Calculations on Pb2EuI6 (P-31m) with HSE yield a computed lowest direct bandgap of 2.77 eV.
Calculations on SnAg₂Te₂Se (Cmc2₁) with HSE yield a computed lowest direct bandgap of 0.53 eV.
With HSE06+D3, we obtain for Na6WN4 (P42/nmc) a computed lowest direct bandgap of 2.71 eV, a density of 4.20 g cm⁻³ and an energy relative to competing phases of 10 meV atom⁻¹.
Calculations on LaCuOTe (P4/nmm) with HSE yield a computed lowest direct bandgap of 2.29 eV, a density of 6.99 g cm⁻³ and an energy relative to competing phases of -20 meV atom⁻¹. Experiment gives it a band gap of 2.4 eV (powder, optical measurement).
Calculations on GaInMgTe₄ (I4̄) with HSE yield a computed lowest direct bandgap of 2.21 eV.
With HSEsol, we obtain for SbAs₃Te₆ (Cm) a computed lowest direct bandgap of 0.69 eV, a density of 6.31 g cm⁻³ and an energy relative to competing phases of 13 meV atom⁻¹.
Calculations on GaNaGe₂O₆ pyroxene with HSE yield a computed lowest direct bandgap of 5.05 eV and a computed energy gap including spin-orbit interaction of 4.80 eV.
Calculations on PtCs₂C₂ (P3̄m1) with HSE yield a computed lowest direct bandgap of 2.00 eV and a computed energy gap including spin-orbit interaction of 1.53 eV.
With HSE, we obtain for Zn2AsI (I-42d) a computed lowest direct bandgap of 2.24 eV.
With r2SCAN+rVV10, we obtain for Fe₄CaO₆ (Cmcm) a computed lowest direct bandgap of 0.65 eV.
With HSE, we obtain for VBa₄N₄ (P1̄) a computed lowest direct bandgap of 0.52 eV.
Calculations on NbMg₂N₃ (C2/m) with HSEsol yield a computed lowest direct bandgap of 2.20 eV, a density of 5.00 g cm⁻³ and an energy relative to competing phases of -122 meV atom⁻¹.